{"formula": "rhombohedral Ni8Sn7Si(BO3)16", "sg": "R-3", "xc": "r²SCAN+U", "V/N [Å³/atom]": 9.3}
{"formula": "triclinic Ba8Sr7Bi8CdIn8O48", "sg": "P1", "xc": "HSE", "V/N [Å³/atom]": 14.5}
{"formula": "B2 ZrRu", "sg": "Pm-3m", "expt.": "volume = 17.21 Å³/atom (diffraction)", "xc": "r²SCAN", "V/N [Å³/atom]": 17.3}
{"formula": "Y12Ni6Sb", "sg": "Im-3", "xc": "r²SCAN", "V/N [Å³/atom]": 24.3}
{"formula": "cubic RhSbSe", "sg": "P2_13", "xc": "r²SCAN", "V/N [Å³/atom]": 20.1}
{"formula": "tetragonal Sr8As5Br", "sg": "I-4", "xc": "r²SCAN+rVV10", "V/N [Å³/atom]": 30.1}
{"formula": "tetragonal LaCu4Zn2", "sg": "I4/mmm", "xc": "r²SCAN+rVV10", "V/N [Å³/atom]": 15.1}
{"formula": "monoclinic Ca4MgN", "sg": "C2/m", "xc": "optB86b-vdW", "V/N [Å³/atom]": 29.0}
{"formula": "tetragonal Zr4RuTe4", "sg": "I4/m", "case": "no spin", "xc": "r²SCAN", "V/N [Å³/atom]": 24.6}
{"formula": "cubic RhAsSe", "sg": "P2_13", "xc": "r²SCAN+rVV10", "V/N [Å³/atom]": 17.5}
{"formula": "hexagonal Zr2Fe3Ge", "sg": "P6_3/mmc", "xc": "r²SCAN", "V/N [Å³/atom]": 15.1}
{"formula": "cubic SnSb4Se8", "sg": "F-43m", "xc": "r²SCAN+rVV10", "V/N [Å³/atom]": 30.7}
{"formula": "Ga2Al4O8(O2)", "sg": "Pnnm", "xc": "r²SCAN", "V/N [Å³/atom]": 12.0}
{"formula": "NaCl-type ScO", "xc": "r²SCAN", "V/N [Å³/atom]": 11.0}
{"formula": "α-AgGaO2", "sg": "R-3m", "expt.": "AgGaO2 (Pna21): volume = 13.59 Å³/atom (293 K, diffraction)", "xc": "r²SCAN+rVV10", "V/N [Å³/atom]": 11.8}
{"formula": "hexagonal Pr2Ni12Si7", "sg": "P-6", "xc": "r²SCAN", "V/N [Å³/atom]": 13.0}
{"formula": "orthorhombic Hg4TeSe3", "sg": "Pmn2_1", "xc": "r²SCAN", "V/N [Å³/atom]": 31.0}
{"formula": "orthorhombic SmAlO3", "sg": "Pnma", "expt.": "volume = 10.46 Å³/atom (diffraction)", "xc": "r²SCAN", "V/N [Å³/atom]": 10.4}
{"formula": "tetragonal NaZnP", "sg": "P4/nmm", "xc": "r²SCAN", "V/N [Å³/atom]": 18.6}
{"formula": "rhombohedral Ta7Ni6", "sg": "R-3m", "xc": "r²SCAN", "V/N [Å³/atom]": 14.2}
{"formula": "monoclinic BiCd2SbO6", "sg": "P2_1", "xc": "r²SCAN", "V/N [Å³/atom]": 13.3}
{"formula": "monoclinic PtGe2Si21O48", "sg": "C2", "xc": "r²SCAN", "V/N [Å³/atom]": 13.1}
{"formula": "tetragonal In7GaAs8", "sg": "P-4m2", "xc": "HSE06+D3", "V/N [Å³/atom]": 26.6}
{"formula": "monoclinic SrAu11In", "sg": "C2/m", "xc": "r²SCAN", "V/N [Å³/atom]": 19.7}
{"formula": "cubic Li2MgTl", "sg": "Fm-3m", "expt.": "volume = 19.68 Å³/atom (diffraction)", "xc": "r²SCAN+rVV10", "V/N [Å³/atom]": 18.6}
{"formula": "tetragonal Pd5AuTe", "sg": "P4/mmm", "xc": "r²SCAN", "V/N [Å³/atom]": 17.2}
{"formula": "tetragonal Li2SrGeS4", "sg": "I-42m", "expt.": "volume = 20.73 Å³/atom (293 K, diffraction)", "xc": "HSE06+D3", "V/N [Å³/atom]": 19.8}
{"formula": "trigonal Ti2TaO6", "sg": "P-31m", "xc": "r²SCAN", "V/N [Å³/atom]": 10.7}
{"formula": "CoAl2O4 spinel", "xc": "r²SCAN", "V/N [Å³/atom]": 9.5}
{"formula": "monoclinic Ta18RhGe11", "sg": "C2", "case": "no spin", "xc": "r²SCAN", "V/N [Å³/atom]": 16.5}
{"formula": "monoclinic W23Rh48Al", "sg": "Pm", "case": "no spin", "xc": "r²SCAN", "V/N [Å³/atom]": 14.3}
{"formula": "orthorhombic AgMg2InS4", "sg": "Pmn2_1", "xc": "r²SCAN", "V/N [Å³/atom]": 23.6}